First-principles data

Q: What does G0W0 from r²SCAN give for Zn₂AlO₂N (space group Cmc2₁, #36)?
A: The calculated G₀W₀ gap is 3.75 eV.

Q: What does DFT-r2SCAN give for the (110) surface of Ba2CaMoO6 (space group Fm-3m)?
A: The surface energy γ is 1.00 J/m².

Q: What does r²SCAN+rVV10 give for Mg₂In₂Se₄S (space group P3̄m1, #164)?
A: The modulus of elasticity in shear is 17 GPa and the Young's modulus of elasticity is 45 GPa.

Task: estimate the DFT-r2SCAN result for Er₂Mo₂C₃ (space group C2/m, #12).
Answer: volume 14.4 Å³ per atom
When it is measured, the volume is 14.35 Å³/atom (diffraction).

Q: What does r²SCAN+rVV10 give for Ba₂SiTe₂S₂ (space group P2₁/m, #11)?
A: The incompressibility is 32 GPa.

Q: What does r²SCAN, against HSE06's band edges give for fluorine at an interstitial site in MgB₉N (space group R3̄m, #166)?
A: The donor transition level below the conduction band minimum is 1.93 eV, the E_A − E_V is 0.44 eV and the ionization energy of the deepest defect level, measured from the nearer band edge is 0.44 eV.

Q: What does r²SCANh give for Ti16Sn8O47Te (space group Cm)?
A: The magnetic moment is 0.00 Bohr magnetons per atom.

Q: What does DFT-r2SCAN give for La₆BO₆N₃ (space group Cmcm, #63)?
A: The volume is 15.7 Å³ per atom.
Experiment gives it a volume of 15.84 Å³/atom (diffraction).

Task: estimate the DFT-r2SCAN result for a (110)-oriented Ta₄NiAl surface (space group P4/mcc, #124) (no spin).
Answer: surface energy γ 2.98 J/m²

Q: What does DFT-r2SCAN give for Tl2Ba2Ca3Cu4O12 (space group I4/mmm)?
A: The modulus of elasticity in shear is 58 GPa and the Young's modulus of elasticity is 146 GPa.

Task: estimate the r²SCAN+rVV10 result for a (112)-oriented Cu₂BeSnTe₄ surface (space group I4̄, #82) (remark: may be polar).
Answer: surface energy γ 0.51 J/m²

Task: estimate the DFT-r2SCAN result for a (012)-oriented Rh₂Pt surface (space group Pnma, #62).
Answer: surface energy γ 2.25 J/m²

Task: estimate the r²SCAN+rVV10 result for Pt₂Ag₃ (space group R3̄m, #166).
Answer: volume 16.0 Å³ per atom

Q: What does DFT-r2SCAN give for Tb2Ti2O7 (space group Fd-3m)?
A: The modulus of elasticity in shear is 111 GPa and the Young's modulus of elasticity is 283 GPa.

Task: estimate the HSEsol result for CaSiTeO6 (space group P312).
Answer: magnetic moment 0.00 Bohr magnetons per atom

Task: estimate the r²SCAN+DMFT at 600 K with a fixed double counting result for Mn₃CoSi₄ (space group R3, #146) (double counting: fixed, kelvin: 600).
Answer: DMFT magnetic-ion character of the band-edge states (lesser of the two edge values, 0 if there is no gap or a broad band defines it) 0.00 %

Task: estimate the RPBE result for a (133)-oriented La₂Pd₄Zn₅ surface (space group Fmmm, #69).
Answer: surface energy γ 0.82 J/m²

Q: What does r²SCAN+rVV10 give for Nb3Ga (space group P42/n)?
A: The volume is 17.4 Å³ per atom.
Experiment gives Nb3Ga (Pm-3n) a volume of 17.21 Å³/atom (diffraction).

Task: estimate the DFT-r2SCAN result for Pu₂Al₃Si₄ (space group Cmce, #64).
Answer: largest atom-resolved magnetic moment 4.97 μB, saturation magnetic polarisation J_s 0.77 T, modulus of the electron spin polarization P(E_F) 71 % and E(lowest non-FM order) − E(FM) 22 meV per magnetic atom

Q: What does r²SCANh give for BaCu₂O₂ (space group I4₁/amd, #141)?
A: The calculated energy gap is 2.34 eV.

Q: What does r²SCAN+U with independent particles and HSE06's gap give for pyrophanite (manganese titanate) (space group R3̄, #148) (gap: HSE06, wavelength: 589, thickness: 500)?
A: The polarization-dependent absorption edge shift is 0.00 eV, the optical absorption coefficient α at 589 nm is 0.00 per μm, the photovoltaic efficiency limit for an absorber thickness of 500 nm is 0.7 %, the electronic contribution to the relative permittivity at the independent-particle level is 5.05 and the ν_d is 15.0.

Q: What does DFT-r2SCAN give for a (001)-oriented AgGeSiP₃ surface (space group Cm, #8) (remark: on the GeP side of (001), N next to Ge, H to P)?
A: The dissociation barrier of adsorbed NH₃ (r2SCAN) is 0.71 eV, the NH₃ dissociated-state energy with the fragments next to each other (r2SCAN meta-GGA) is -0.64 eV and the r2SCAN transition-state energy for NH₃ dissociation is -0.054 eV.

Q: What does DFT-r2SCAN give for the (111) surface of TaNb2Si2 (space group P4/mbm)?
A: The surface energy γ is 2.32 J/m².

Q: What does r²SCAN+U give for gadolinium molybdate (space group P4̄2₁m, #113)?
A: The D_calc is 4.47 g/cm³ and the formation energy with respect to competing phases is 12 meV per atom.
Experiment gives Gd2Mo3O12 (phase not stated) a density of 4.6 g/cm³.